Task: estimate the r2SCAN result for cesium lead chloride [Amm2] (remark: doubtful: it includes the strain energy of another functional's geometry).
Answer: E_f -1.78 eV per atom

Task: estimate the optB88-vdW result for ScBN2 [P-6m2].
Answer: E_f -0.08 eV per atom

Q: What does MACE-MPA-0 (machine-learned potential) give for Ti3GeO8 [P2/m]?
A: The E_f is -2.83 eV per atom.

Q: What does PBE+D3(BJ) give for Ga3InAs3Sb [Cm] (remark: doubtful: the cell isn't fully relaxed)?
A: The E_f is -0.21 eV per atom.

Q: What does r2SCAN give for InGaSb2 [P3m1]?
A: The E_f is -0.20 eV per atom.

Q: What does r2SCAN give for tungsten trisulfide [P4/ncc] (remark: doubtful: it includes the strain energy of another functional's geometry)?
A: The E_f is -0.39 eV per atom.

Q: What does r2SCAN give for a free-standing 2D crystal of SnSSe (remark: doubtful: it includes the strain energy of another functional's geometry)?
A: The E_f is -0.15 eV per atom.

Q: What does PBE give for Ba2MnTaO6 [P4/mmm]?
A: The E_f is -2.71 eV per atom.

Task: estimate the PBE+D3(BJ) result for Zn2PBr [R3m].
Answer: E_f -0.41 eV per atom

Task: estimate the PBE result for TaNbP2 [C2] (remark: doubtful: it includes the strain energy of another functional's geometry).
Answer: E_f -1.00 eV per atom

Q: What does SevenNet-l3i5 (machine-learned potential) give for Zr3Si5C8 [P3m1]?
A: The E_f is 0.02 eV per atom.

Q: What does rSCAN give for fluorite-type PtGa2 [Fm-3m] (remark: doubtful: it includes the strain energy of another functional's geometry)?
A: The E_f is -0.62 eV per atom.

Task: estimate the PET-MAD-S 1.6 (machine-learned potential) result for 2H-tungsten disulfide (remark: doubtful: it includes the strain energy of another functional's geometry).
Answer: E_f -0.94 eV per atom
In the lab, it shows a formation enthalpy of -259.4 kJ/mol (hexagonal, 298 K).

Task: estimate the SevenNet-0 (machine-learned potential) result for Nb6PtPd [P4/mmm].
Answer: E_f -0.20 eV per atom

Q: What does r2SCAN give for HfFe6Ge6-type LuMn6Sn6 (remark: doubtful: it includes the strain energy of another functional's geometry)?
A: The E_f is -0.12 eV per atom.

Task: estimate the PBE+D3(BJ) result for cubic lanthanum oxide (remark: doubtful: it includes the strain energy of another functional's geometry).
Answer: E_f -3.42 eV per atom
Measurements on La2O3 (P-3m1) find a formation enthalpy of -1793 kJ/mol, or -3.717 eV/atom (298 K, combustion calorimetry).

Q: What does PET-OMAD-S (machine-learned potential) give for CdHgZn3Te5 [Cc]?
A: The E_f is -0.34 eV per atom.

Q: What does r2SCAN give for MgAg2SnS4 [I-4] (remark: doubtful: it includes the strain energy of another functional's geometry)?
A: The E_f is -0.68 eV per atom.

Q: What does r2SCAN+rVV10 give for tantalum pentoxide [Pbam] (remark: doubtful: it includes the strain energy of another functional's geometry)?
A: The E_f is -2.99 eV per atom.
Experimentally, Ta2O5 (phase not stated) has a formation enthalpy of -2050 kJ/mol (293 K).

Task: estimate the PBEsol result for Sm2NbVO8 [I-4].
Answer: E_f -2.93 eV per atom

Q: What does r2SCAN give for GeSi4C4Sn [Imm2] (remark: doubtful: it includes the strain energy of another functional's geometry)?
A: The E_f is 0.05 eV per atom.

Q: What does r2SCAN give for AgAlW2O8 [P2/c]?
A: The E_f is -2.27 eV per atom.

Task: estimate the r2SCAN+rVV10 result for Si3C2Ge [Pm] (remark: doubtful: it includes the strain energy of another functional's geometry).
Answer: E_f 0.17 eV per atom

Task: estimate the PBE result for Cd5Hg3S7Se [R3m].
Answer: E_f -0.45 eV per atom

Q: What does PBEsol give for NbZrSnS6 [P3m1] (remark: doubtful: it includes the strain energy of another functional's geometry)?
A: The E_f is -0.82 eV per atom.

Task: estimate the BLYP result for Sb2IrCoO6 [P4mm] (remark: doubtful: it includes the strain energy of another functional's geometry).
Answer: E_f -0.70 eV per atom

Task: estimate the PBEsol result for TiAl3-type NbGa3.
Answer: E_f -0.38 eV per atom

Task: estimate the MACE-MPA-0 (machine-learned potential) result for FeCoB [Ima2].
Answer: E_f -0.30 eV per atom

Task: estimate the PBE result for PtPdSi2 [P21/m].
Answer: E_f -0.62 eV per atom

Q: What does PET-OMat-S (machine-learned potential) give for Fe2CoNi [P4/mmm] (remark: doubtful: it relaxed to a cell whose proportions differ from the given one's by over 8%)?
A: The E_f is -0.01 eV per atom.

Q: What does MACE-MPA-0 (machine-learned potential) give for Mg14CdSb [P-6m2]?
A: The E_f is -0.05 eV per atom.

Q: What does PW91 give for CrCoB8 [C2/m] (remark: doubtful: it includes the strain energy of another functional's geometry)?
A: The E_f is -0.13 eV per atom.